We ran PBEsol on monoclinic Ni3Ta and found that its enthalpy of formation is -0.4 eV atom⁻¹.
We ran LDA on MnNa2Ge2Se6 in I4/mcm and found that its enthalpy of formation is -0.5 eV atom⁻¹.
When BaTiO3 (P4mm) is measured, the formation enthalpy is -1660 kJ/mol (298 K, Barin's thermochemical tables). We ran PBE on cubic perovskite barium titanate and found that its enthalpy of formation is -3.1 eV atom⁻¹.
When Ni2HfGa in Fm-3m is calculated with B3LYP, the enthalpy of formation is -0.5 eV atom⁻¹.
We ran r2SCAN0 on Pd2HfGa in Fm-3m and found that its enthalpy of formation is -0.9 eV atom⁻¹.
We ran PBE on Ce3Ga3Ge2O10S3 in P-62c and found that its enthalpy of formation is -2.1 eV atom⁻¹.
When AuRbI3 in C2/m is calculated with r2SCAN+rVV10, corrected for spin-orbit coupling, the enthalpy of formation is -0.7 eV atom⁻¹.
Measurements on Sn2Pd (I41/acd) find a formation enthalpy of -150 kJ/mol (at 300 K, by direct drop calorimetry). We ran PET-OMat (a learned potential that was trained on PBE), at its own relaxed structure and not DFT's on alpha-Sn2Pd and found that its enthalpy of formation is -0.4 eV atom⁻¹.
In experiments on Cr2(SO4)3 (R-3), the formation enthalpy is -2950 kJ/mol (hexagonal, 298 K). We ran PBEsol on Cr2(SO4)3 in R-3 and found that its enthalpy of formation is -1.6 eV atom⁻¹.
Experimentally, ZnCu (Pm-3m) has a formation enthalpy of -23.45 kJ/mol (β′, 298 K). We ran vdW-DF2 on beta-brass (ZnCu) and found that its enthalpy of formation is 0.0 eV atom⁻¹.
When Ag2Sc in I4/mmm is calculated with r2SCAN0, the enthalpy of formation is -0.3 eV atom⁻¹.
Experiment gives Rh3Th (Pm-3m) a formation enthalpy of -321.7 kJ/mol (cubic, 298 K). When Rh3Th in Pm-3m is calculated with revPBE, the enthalpy of formation is -0.7 eV atom⁻¹.